With rVV10, we obtain for C2H9N4O4Bi in Cc, monoclinic a calculated band gap of 3.30 eV. With DFT-r2SCAN, we obtain for the Ta-W compound Ta5W4 in I4/mmm, tetragonal a formation energy of -0.08 eV per atom. With DFT-PBEsol, we obtain for Cd3ZnSTeSe2 in Amm2 a bulk modulus of 51 GPa. Calculations on HfSnS2Te2 in Imma, orthorhombic (+2.4% equibiaxial strain in (001)) with rev-vdW-DF2 yield a calculated band gap of 0.00 eV. With DFT-r2SCAN, we obtain for the Cr-Fe-Cu compound CrFe5Cu2 in I4/mmm, tetragonal (remark: doubtful) a magnetic moment of 1.31 μB per atom. With rev-vdW-DF2, we obtain for the magnesium silver zinc sulfide MgAgZn2S4 in Ama2, orthorhombic (remark: doubtful: it includes the strain energy of another functional's geometry) a formation energy of -0.78 eV per atom. Calculations on the calcium cobalt oxide CaCo7O12 in Im-3, cubic with DFT-PBEsol (remark: not the ground state) yield a reflectance at 589 nm of 47.34 %, a refractive index at 589 nm of 2.423, an extinction coefficient at 589 nm of 2.586, a refractive index at 193 nm of 1.245 and an extinction coefficient at 193 nm of 1.262. With DFT-HSE06, we obtain for Ga2Al5P7 in R3m (-1% uniaxial strain along [11-20]) a volume of 20.3 Å³ per atom. Calculations on Pb2SiC in R3m, rhombohedral with WC yield a volume of 21.6 Å³ per atom. With GFN1-xTB (tight binding), we obtain for the Cu-Cd compound Cu7Cd in Fm-3m, cubic (remark: without LO-TO splitting) a highest zone-center phonon of 150 cm⁻¹. Calculations on RbNa5As2 in Immm (+1% biaxial strain in the (010) plane, other dimensions held) with DFT-r2SCAN yield an energy relative to the unstrained cell of 0.658 meV/atom and a mean in-plane stress, positive in tension of 0.381 GPa. With DFT-r2SCAN, we obtain for the nickel iron oxide NiFe3O6 in Cmmm, orthorhombic (uniaxially strained by -4.5% along [001]) a lattice constant a of 7.343 Å, a lattice constant b of 9.741 Å, a lattice constant c of 2.809 Å, a density of 5.325 g/cm³, a mean distance to the nearest neighbour of 1.849 Å and a shortest distance from Fe to its first shell of neighbours of 1.784 Å. Calculations on C22H14 (pentacene) in P-1, triclinic (2 GPa) with HSE06+D3 yield a calculated band gap of 0.95 eV. As measured, C22H14 (P-1) at ambient pressure has an optical gap of 1.78 eV (10 K, reflectance and transmission). With DFT-r2SCAN, we obtain for Mg3P2O8 in Cmce, orthorhombic an electron effective mass of 0.44 electron masses. With DFT-r2SCAN, we obtain for gamma-titanium monoaluminide in P4/mmm, tetragonal (uniaxially strained by +0.75% along [110]) a lowest optical phonon at the zone centre (negative if imaginary) of 276.4 cm⁻¹. With DFT (LDA), we obtain for GeSi5 in P3m1 (+2.4% uniaxial strain along [11-20], other dimensions held) an energy relative to the unstrained cell of 6.399 meV/atom and a uniaxial stress, positive in tension of 4.025 GPa. Calculations on the barium cerium oxide Ba3Ce4O9 in R3, rhombohedral with DFT-PBEsol yield a formation energy of -3.09 eV per atom. With BEEF-vdW, we obtain for the palladium platinum nickel silicide PdPtNi2Si4 in P1, triclinic (ordered P1 structure with 33% unlike-atom pairs) (remark: doubtful: it includes the strain energy of another functional's geometry) an energy relative to the Pm order of -1.675 meV/atom. Calculations on the Pd-In compound PdIn5 in P4/mmm, tetragonal with DFT-PBEsol yield a volume of 24.7 Å³ per atom. Calculations on the copper titanium oxide Cu2TiO4 in Fd-3m, cubic (keeping the Fe2TiO4 lattice) with DFT-PBEsol yield a density of states within about 0.4 eV of the Fermi level of 0.678 states/eV per atom, a spin polarisation near the Fermi level of -71.05 % and a largest spin moment on one atom of 0.607 μB. With rSCAN, we obtain for the Co-Pt-Ni compound CoPtNi2 in P4/mmm, tetragonal a formation energy of -0.08 eV per atom. With MACE-MPA-0 (machine-learned potential), we obtain for La3Pt2O7 in I4/mmm a volume of 14.2 Å³ per atom. With DFT-PBEsol, we obtain for the titanium vanadium silicide Ti2VSi3 in Amm2, orthorhombic (+0.5% equibiaxial strain in (010)) a density of states within about 0.2 eV of the Fermi level of 0.650 states/eV per atom, an energy relative to the unstrained cell of 0.459 meV/atom and a mean in-plane stress, positive in tension of 1.081 GPa. Calculations on Pr3Sn in Pm-3m with DFT-PBEsol yield a density of states within about 0.2 eV of the Fermi level of 5.852 states/eV per atom, a mean Fermi velocity of 0.660 10⁵ m/s, a spin polarisation near the Fermi level of 84.47 % and a largest spin moment on one atom of 2.171 μB. Calculations on LaIn2BiSe4 in P2/m (-1.2% biaxial strain in the (010) plane) with DFT-PBEsol yield an energy relative to the unstrained cell of 1.589 meV/atom and a mean in-plane stress, positive in tension of -0.774 GPa. With SCAN, we obtain for the Ta-Cd compound Ta3Cd2 in I4/mmm, tetragonal a density of states within about 0.2 eV of the Fermi level of 0.455 states/eV per atom. Calculations on the cadmium mercury sulfide CdHgS2 in Pna2_1, orthorhombic (-0.75% equibiaxial strain in (001)) with DFT-r2SCAN yield a hole mass (harmonic mean over directions) of 0.246 m_e, an energy relative to the unstrained cell of 0.827 meV/atom and a mean in-plane stress, positive in tension of -0.686 GPa. With r²SCAN+rVV10, we obtain for SiS in C2/m a volume of 23.7 Å³ per atom. Calculations on PbReF6 in R-3 with vdW-DF yield an electron effective mass of 2.27 electron masses. With DFT-r2SCAN, we obtain for Hf2N2Se in P6_3/mmc, hexagonal a shear modulus (Hill average) of 79.54 GPa, a Young's modulus (Hill average) of 207.0 GPa, an elastic constant C11 of 290.1 GPa, an elastic constant C12 of 154.0 GPa and an elastic constant C13 of 99.14 GPa. Calculations on the zirconium vanadium silicide Zr2V2Si3 in C2/m, monoclinic with DFT-PBEsol yield a calculated band gap of 0.00 eV. Calculations on Pb2Sn2STe3 in P4mm, tetragonal with DFT-r2SCAN yield a lattice constant a of 4.503 Å, a lattice constant c of 12.81 Å, a density of 6.819 g/cm³ and a mean distance to the nearest neighbour of 2.979 Å.